Crystal	Symmetry	System	Functional	Remark	Computed smallest direct gap [eV]	lab value
HfSn2S5Se	Cm	-4.5% uniaxial strain along [001]	GW (G₀W₀@PBE)	-	1.638	-
Ga2Se3	#109	biaxial ε∥ = +1.2%, (001) plane	DFT (LDA)	-	1.673	unstrained Ga2Se3 (α, sphalerite, F-43m): smallest direct gap = 2.1 eV
PtRuTiHfSb2	#9	uniaxial strain ∥ [010]: +2.4%, transverse dimensions constant	hybrid DFT (HSE06)	-	1.583	-
rhombohedral TiBaO3	-	biaxial ε∥ = +0.8%, (0001) plane	DFT (r2SCAN)	-	3.327	unstrained TiBaO3 (tetragonal, P4mm): smallest direct gap = 3.13 eV (single crystal, 298 K, from k^2 extrapolation, optical absorption edge)
ZrSrO3	#161	-	hybrid DFT (HSE06)	-	5.411	-
RhRbCs2Cl6	#225	-	LMBJ	-	2.896	-
TlPF6	#166	-	hybrid DFT (HSE06)	-	7.570	-
ZnO	#108	-	hybrid DFT (HSE06)	-	2.635	ZnO (P63mc): band gap = 3.3 eV (298 K)
SrBaSeSO8	#156	(10-10) in-plane biaxial strain of +1%, no out-of-plane cell relaxation	DFT (r2SCAN)	-	4.871	-
TiZr2HfO8	#6	-	hybrid DFT (HSE06)	-	5.181	-
WGa2Ba3O9	#164	at the lattice parameters of Ba3In2WO9	DFT (PBEsol)	-	2.218	-
LaNaO2	R-3m	on the lattice of LaCuO2	hybrid DFT (HSE06)	-	3.093	-
Au2NaKTe2	#38	-	GW (G₀W₀@HSE06)	-	2.968	-
TiSi3C4	#38	uniaxial strain ∥ [010]: +2.25%, transverse dimensions constant	DFT (PBEsol)	-	1.479	-
Li4RaSb2	R-3m	-	hybrid DFT (HSE06)	-	1.526	-
AuCaF5	#2	biaxial ε∥ = +1%, (001) plane	hybrid DFT (HSE06)	-	4.566	-
In3Al2P4Sb	Imm2	+0.8% uniaxial strain along [100]	DD-r²SCANH	-	1.586	-
La4Se3SCl4	#6	(001) in-plane biaxial strain of +2.4%, no out-of-plane cell relaxation	DFT (PBEsol)	-	1.280	-
PdGeS4	#12	-	DD-r²SCANH	-	1.457	-
Sr2LaSbO6	C2/m	-	DD-RSH-CAM+SOC	-	7.388	-
wurtzite BAs	-	uniaxially strained by -3% along [0001]	CAM-B3LYP	-	5.622	unstrained BAs (zinc blende, F-43m): smallest direct gap = 4.12 eV (300 K, spectroscopic ellipsometry)
SnSi5	P3m1	+3% biaxial strain in the (0001) plane	optB88-vdW	doubtful: the gap is so narrow that the bands may be crossed or inverted	0.118	-
TeO3	#167	-	TASK	-	2.337	-
HfZnF6	#225	-	LDA (VWN)	-	6.559	-
MgCd3Se3Te	#156	-	WC	-	0.550	-
BaCaSn3O8	Cm	-	hybrid DFT (HSE06)	-	4.338	-
Mg2LiNS	#123	-	WC	-	2.150	-
AgAuCl6	#148	-	r²SCAN+rVV10	-	0.803	-
chalcopyrite BeSiAs2	I-42d	-	evGW0@r²SCAN	-	1.697	-
TlNaRb2I4	#10	-	DFT (LDA)	-	3.136	-
Li2RbCsI4	#44	biaxial ε∥ = -2%, (100) plane	DSH	-	6.173	-
Sb2Se2Te	#166	-	HSE06+D3(BJ)	-	0.539	-